Computed values

Formula & Space group & Case & Method & Result & observed \\
\hline
Mg$_{3}$Zn$_{3}$SSe$_{5}$ & Cm & +0.75% biaxial strain parallel to (001) & DFT-LDA & conduction-band effective mass 0.13 m_e & - \\
MnPtNi$_{6}$ & Fm$\bar{3}$m & - & SevenNet-0 (machine-learned potential) & bulk modulus K 195 GPa & - \\
Be$_{2}$YN$_{2}$Cl & P$\bar{6}$m2 & -1.6% biaxial strain parallel to (0001) & DFT (PBEsol) & conduction-band effective mass 0.97 m_e & - \\
KInSe2 & I-42d & -1% biaxial strain in the (001) plane & PET-OMat-S (machine-learned potential) & mean atomic volume 34.6 Å3/atom & unstrained KInSe2 (C2/c): volume 31.17 Å³/atom (diffraction) \\